First-principles data

* In$_{2}$GaAlN$_{4}$ in P3m1, -2.4% uniaxial strain along [0001]: PBEsol unit cell dimension a 3.356 Å, lattice parameter c 10.68 Å, mass density 6.096 g/cm^3, mean distance to the closest neighbouring atom 1.979 Å, shortest bond length from N to its first coordination sphere 1.870 Å, maximum first-shell N–neighbour separation r$_{max}$ 2.164 Å
* LiGaO2 in P4/mmm: LDA cell volume per atom 8.2 Å³/atom [lab value: LiGaO2 (Pna21): volume 10.75 Å³/atom (diffraction)]
* Li$_{2}$FeTe$_{2}$ in P$\bar{4}$m2, -1% biaxial strain in the (001) plane: PBE (remark: not the ground state; doubtful) average DOS within approximately ±0.2 eV of the Fermi level 0.836 states/eV per atom
* Ge$_{2}$Sn$_{3}$ in R$\bar{3}$m: optB88-vdW cell volume per atom 31.5 Å³/atom
* In$_{3}$AlN$_{4}$ in P$\bar{4}$3m, on the lattice of Ga3AlN4: PBEsol mean distance to the closest neighbouring atom 1.851 Å, ⟨d⟩ from the In site to its 4 NNs 1.997 Å
* SnPt$_{2}$S$_{6}$, free-standing 2D crystal: r²SCAN electron affinity 4.70 eV
* MgSi$_{2}$ in R$\bar{3}$m, +1.6% uniaxial strain along [0001]: PBE average DOS within approximately ±0.2 eV of the Fermi level 0.271 states/eV per atom, mean magnitude of the group velocity on the Fermi surface 7.812 10⁵ m/s
* TiMoS$_{4}$ in P$\bar{6}$m2, at 4 GPa: PBE+D3(BJ) volumetric change -6.333 %
* HgTe in P3221, +1.5% biaxial strain in the (0001) plane: r²SCAN minimum optical phonon frequency ω$_{min}$ at the Γ point (imaginary modes negative) 21.81 cm⁻¹
* PdNi$_{3}$ in P4/mmm, -3.6% uniaxial strain along [110]: LDA (VWN) magnetization M 0.54 Bohr magnetons per atom [lab value: unstrained Ni0.75Pd0.25 (alloy, Fm-3m): saturation moment per atom 0.59 μB]
* CdBr2, sheet: HSE06@PBE theoretical energy band gap 4.30 eV
* InAlSb$_{2}$ in R3m, -3% uniaxial strain along [0001], other dimensions held: PBE minimum optical phonon frequency ω$_{min}$ at the Γ point (imaginary modes negative) 37.28 cm⁻¹
* AuBr, free-standing 2D crystal: LDA ionisation energy 5.24 eV
* W$_{2}$Mo$_{2}$S$_{7}$Se in Cm, -1% uniaxial strain along [001]: MACE-MPA-0+D3(BJ) (machine-learned potential) cell volume per atom 18.1 Å³/atom
* TaC in P63/mmc: PBE (remark: doubtful) mean magnitude of the group velocity on the Fermi surface 6.031 10⁵ m/s
* TaNbMo$_{2}$Se$_{8}$, free-standing 2D crystal, +0.75% uniaxial strain in its plane, at right angles to a shortest lattice vector: LDA average DOS within approximately ±0.2 eV of the Fermi level 0.616 states/eV per atom